Computed values

1. NbPt [P4/mmm]: r2SCAN meta-GGA resistivity from phonons at 300 K (in the basal plane) 10.12 μΩ cm, resistivity from phonons at 300 K (along c) 9.309 μΩ cm, electron-phonon coupling constant λ 0.339, electrons' mean free path at 300 K 9.967 nm
2. GaAlSe$_{3}$ [Cc]: r2SCAN meta-GGA mean electron mass 0.24 m_e
3. RbCdYBr$_{6}$ [P312]: PET-OMAD-S (machine-learned potential) lowest optical phonon at the zone centre (negative if imaginary) 25.74 cm⁻¹
4. Hf2N2Se [Immm]: HSE06 hybrid DFT density 8.923 g/cm³, mean distance to the nearest neighbour 2.243 Å, lattice constant a 3.559 Å, lattice constant b 4.095 Å, lattice constant c 11.85 Å, mean distance from the Se site to its 4 nearest neighbours 2.759 Å
5. scandium tantalate (ScTaO$_{4}$) [I4$_{1}$/amd]: LAK theoretical smallest direct gap 4.662 eV
6. strontium indate (SrIn$_{2}$O$_{4}$) [Pnma]: r2SCAN+D3(BJ) theoretical band gap 2.6 eV; vs measured: band gap 3.67 eV (orthorhombic, powder, diffuse reflectance)
7. beta-gold monoselenide [C2/m]: rev-vdW-DF2 density of states within about 0.2 eV of the Fermi level 0.085 states/eV per atom
8. beryllium oxide (BeO) [P6$_{3}$/m]: r2SCAN meta-GGA shear modulus (Hill average) 105.1 GPa, Young's modulus (Hill average) 263.6 GPa, elastic constant C11 298.7 GPa, elastic constant C12 112.0 GPa, elastic constant C13 104.2 GPa; vs measured: BeO (P63mc): Young's modulus 400 GPa (ceramic, hot pressed); BeO (bromellite, P63mc): shear modulus 161.8 GPa (ultrasonic)
9. KLaO$_{2}$ [P6$_{3}$/mmc]: MACE-MPA-0 (machine-learned potential) energy of formation -2.8 eV/atom
10. CsNa$_{2}$InCl$_{6}$ [R3]: DFT (PBEsol) volume 28 Å³/atom
11. Cs$_{3}$Rb$_{2}$LiSb$_{2}$ [R$\bar{3}$m]: HISS theoretical band gap 1.6 eV
12. Li$_{2}$HfBr$_{6}$ [P$\bar{3}$1m]: PET-OMAD-S+D3(BJ) (machine-learned potential) bulk modulus 18 GPa
13. PtAl4Ga [P4/mmm]: r2SCAN meta-GGA resistivity times mean free path, ρλ (along c) 18.67 10⁻¹⁶ Ω m²
14. Mg$_{3}$SnO [Pm$\bar{3}$m]: PET-OMAD-S (machine-learned potential) lowest optical phonon at the zone centre (negative if imaginary) 155.1 cm⁻¹
15. Ge$_{4}$S$_{7}$Te [Pm]: r2SCAN+D3(BJ) lowest optical phonon at the zone centre (negative if imaginary) 23.30 cm⁻¹
16. RbCd$_{4}$P$_{2}$Bi [R$\bar{3}$m]: SOGGA theoretical band gap 0.0 eV
17. CdLuAsS [R3m]: r2SCAN meta-GGA volume 29 Å³/atom
18. CaYB$_{2}$O$_{6}$ [R$\bar{3}$]: HSE06 hybrid DFT theoretical band gap 0.0 eV
19. silicon (Si) [Cmcm]: DFT (PBEsol) volume 15 Å³/atom; vs measured: Si (Fd-3m): volume 20.02 Å³/atom (300 K, diffraction)
20. YInSSe [R3m]: MACE-MPA-0 (machine-learned potential) lowest optical phonon at the zone centre (negative if imaginary) 35.88 cm⁻¹
21. K$_{2}$Sb$_{2}$STe$_{2}$Se [P1]: AM05 volume 37 Å³/atom
22. Al$_{3}$PAs$_{2}$ [Imm2]: DFT (PBEsol) energy of formation -0.5 eV/atom
23. YAgSe$_{2}$ [C2/m], (010) biaxial strain, ε = -0.5%: HSE12 theoretical band gap 2.9 eV
24. K$_{2}$CaSn$_{2}$S$_{4}$ [C2/m], +3.6% equibiaxial strain in (100), other strain components zero: DFT (PBEsol) theoretical smallest direct gap 1.081 eV